First-principles data

Calculations on a Tl dopant on a Ga site (TlGa) in SnAl3Ga2Ba5 in P-6m2 (site fraction 1/6) with r2SCAN yield a cell length a of 6.020 Å, a c of 11.21 Å, an avg. dopant–NN distance (3 neighbors) of 2.874 Å and a relative variation of the volume per atom of 1.099 %.
Calculations on La substituting for Y (site 3 of 3) in Y5ScN6 in C2/m (1 in 15) with r2SCAN yield a cell length a of 5.958 Å, a lattice parameter b of 10.32 Å, a c of 5.947 Å, an avg. dopant–NN distance (6 neighbors) of 2.511 Å and a relative variation of the volume per atom of 1.649 %.
With r2SCAN, we obtain for Ni substituting for Pd (12-fold site) in YPd5Al in P4/mmm (1 in 20) a cell length a of 4.076 Å, a c of 7.012 Å, an avg. dopant–NN distance (12 neighbors) of 2.865 Å and a relative variation of the volume per atom of -0.769 %.
Calculations on a Br dopant on a S site (Br_S) in VCu3S3Se in R3m (site fraction 1/12) with r2SCAN yield a cell length a of 7.771 Å, a c of 9.316 Å, an avg. dopant–NN distance (4 neighbors) of 2.621 Å and a relative variation of the volume per atom of 2.234 %.
Calculations on a Zr dopant on a vanadium site (Zr_V) in IrMoV2 in Fm-3m (site fraction 1/16) with r2SCAN yield a cell length a of 6.094 Å, an avg. dopant–NN distance (8 neighbors) of 2.707 Å and a relative variation of the volume per atom of 1.788 %.
Calculations on Zn3SSeTe in Imm2 with HSE06 yield a cell length a of 4.082 Å, a lattice parameter b of 4.083 Å, a c of 17.19 Å, a calculated density of 5.040 g/cm³, a nearest-neighbor distance averaged over all atoms of 2.461 Å and a shortest interatomic contact of 2.398 Å.
Calculations on a Cd dopant on an Al site (CdAl) (site 1 of 3) in ZrGa2-type Al2Ti (site fraction 1/24) with r2SCAN yield a cell length a of 3.933 Å, a lattice parameter b of 12.14 Å, a c of 3.984 Å, an avg. dopant–NN distance (12 neighbors) of 2.850 Å and a relative variation of the volume per atom of 0.989 %.
With PBEsol, we obtain for a B dopant on a P site (BP) in PdCeP in P63/mmc (site fraction 1/8) a cell length a of 4.132 Å, a c of 7.677 Å, an avg. dopant–NN distance (3 neighbors) of 2.248 Å and a relative variation of the volume per atom of -1.780 %.
Calculations on MoSi in P4/nmm with r2SCAN yield a cell length a of 3.182 Å and a c of 5.499 Å.
With HSE06, we obtain for Pd substituting for Si in chalcopyrite MgSiP2 in I-42d (1 in 16) a cell length a of 5.741 Å, a c of 10.12 Å, an avg. dopant–NN distance (4 neighbors) of 2.324 Å and a relative variation of the volume per atom of 0.203 %.
Calculations on Au substituting for Ni in NiB2VO6 in R-3 (1 in 4) with PBEsol (remark: not the ground state) yield a cell length a of 4.626 Å, a c of 14.35 Å, an avg. dopant–NN distance (6 neighbors) of 2.254 Å and a relative variation of the volume per atom of 3.842 %.
Calculations on Cr2AgScO8 in I-4m2 with HSE06 yield a cell length a of 7.042 Å, a c of 6.058 Å, a calculated density of 4.254 g/cm³, a nearest-neighbor distance averaged over all atoms of 1.744 Å and a mean nearest-neighbour (NN) distance of chromium for a coordination number of 4 of 1.636 Å.
With r²SCAN+rVV10, we obtain for a Cr dopant on an In site (CrIn) (site 1 of 2) in epsilon-indium(II) selenide (25% Cr-doped) a cell length a of 4.119 Å, a c of 14.93 Å, an avg. dopant–NN distance (4 neighbors) of 2.463 Å and a relative variation of the volume per atom of -6.828 %.
With r2SCAN, we obtain for Y substituting for Cr in C40 CrSi2 in P6222 (1 in 9) a cell length a of 4.499 Å, a c of 6.367 Å, an avg. dopant–NN distance (10 neighbors) of 2.662 Å and a relative variation of the volume per atom of 6.974 %.
With r²SCAN+D3(BJ), we obtain for LiOH in P4/nmm a cell length a of 3.486 Å. In the lab, it shows a = 3.55, c = 4.33 Å (PH4I type (B10)).
With r2SCAN, we obtain for Hf2WTiO8 in Pm a cell length a of 4.740 Å, a lattice parameter b of 3.170 Å and a c of 9.425 Å.
Calculations on ScY3Mg2 in P4/mmm with r2SCAN yield a cell length a of 3.714 Å and a c of 12.31 Å.
With PBEsol, we obtain for an Os dopant on a Fe site (OsFe) (site 2 of 3) in GaFe in R-3m (site fraction 1/13) a cell length a of 12.26 Å, a c of 7.632 Å, an avg. dopant–NN distance (12 neighbors) of 2.602 Å and a relative variation of the volume per atom of 1.356 %.
Calculations on AlCuAg2Se4 in I-4 with PBEsol yield a cell length a of 5.760 Å and a c of 11.15 Å.
With PBEsol, we obtain for a (100)-cut slab of PdMnYSi2 (roughly 8 angstroms thick) a cell length a of 4.006 Å, a lattice parameter b of 9.794 Å, a nearest-neighbor distance averaged over all atoms of 2.489 Å and a vertical distance between the top and bottom atoms of 6.355 Å.
Calculations on Pb substituting for Sn in chalcopyrite ZnSnP2 in I-42d (1 in 10) with HSE06 yield a cell length a of 5.677 Å, a c of 11.37 Å, an avg. dopant–NN distance (4 neighbors) of 2.588 Å and a relative variation of the volume per atom of 0.506 %.
With r2SCAN, we obtain for a S dopant on a Sb site (SSb) (site 2 of 4) in Ga4CdSb4Se in Cm (site fraction 1/12) a cell length a of 7.527 Å, a lattice parameter b of 4.325 Å, a c of 17.77 Å, an avg. dopant–NN distance (4 neighbors) of 2.519 Å and a relative variation of the volume per atom of -0.725 %.
Calculations on a Bi dopant on a Cd site (BiCd) in wurtz-stannite CdCu2SiS4 (site fraction 1/4) with r2SCAN yield a cell length a of 7.732 Å, a lattice parameter b of 6.421 Å, a c of 6.281 Å, an avg. dopant–NN distance (4 neighbors) of 2.838 Å and a relative variation of the volume per atom of 1.985 %.
With r2SCAN, we obtain for a Te dopant on an As site (TeAs) in HgMgSi2As4 in I-4 (site fraction 1/20) a cell length a of 5.947 Å, a c of 10.92 Å, an avg. dopant–NN distance (4 neighbors) of 2.774 Å and a relative variation of the volume per atom of 1.930 %.
With r2SCAN, we obtain for a N dopant on an O site (NO) (3-fold site) in SnMn2ZnO6 in R3 (site fraction 1/24) a cell length a of 5.140 Å, a c of 13.96 Å, an avg. dopant–NN distance (3 neighbors) of 1.981 Å and a relative variation of the volume per atom of -0.687 %.
Calculations on SrPd4Bi2 in P42/mnm with r2SCAN yield a cell length a of 8.311 Å, a c of 4.346 Å, a calculated density of 10.30 g/cm³, a nearest-neighbor distance averaged over all atoms of 2.840 Å and a shortest interatomic contact of 2.759 Å.
With r2SCAN, we obtain for GaHf2C in R3m a cell length a of 3.266 Å and a c of 21.11 Å.
Calculations on Zn5Pd in Amm2 with PBEsol yield a cell length a of 4.256 Å, a lattice parameter b of 2.771 Å, a c of 14.12 Å, a calculated density of 8.643 g/cm³, a nearest-neighbor distance averaged over all atoms of 2.640 Å and a shortest interatomic contact of 2.630 Å.
With PBEsol, we obtain for orthorhombic indium(II) sulfide in Pnnm a cell length a of 4.365 Å, a lattice parameter b of 10.70 Å, a c of 3.950 Å, a calculated density of 5.289 g/cm³, a nearest-neighbor distance averaged over all atoms of 2.517 Å and a mean nearest-neighbour (NN) distance of sulfur for a coordination number of 3 of 2.556 Å. In the lab, it shows a = 4.443, b = 10.642, c = 3.94 Å (diffraction, on the paper's own axes) and a density of 5.18 g/cm³.
With r2SCAN, we obtain for a Cl dopant on a S site (ClS) in Cd4SSe3 in Pmm2 (site fraction 1/4) a cell length a of 4.329 Å, a lattice parameter b of 8.646 Å, a c of 6.091 Å, an avg. dopant–NN distance (4 neighbors) of 2.814 Å and a relative variation of the volume per atom of 2.026 %.
Calculations on Hg substituting for In (site 1 of 5) in Ba2In7Al in C222 (1 in 21) with r2SCAN yield a cell length a of 6.956 Å, a lattice parameter b of 6.990 Å, a c of 12.04 Å, an avg. dopant–NN distance (4 neighbors) of 2.929 Å and a relative variation of the volume per atom of -0.483 %.
Calculations on an Au dopant on an Ag site (AuAg) (site 5 of 5) in Cu3Ag5Co4 in P3m1 (20% Au-doped) with r2SCAN yield a cell length a of 2.708 Å, a c of 26.38 Å, an avg. dopant–NN distance (12 neighbors) of 2.871 Å and a relative variation of the volume per atom of 0.620 %.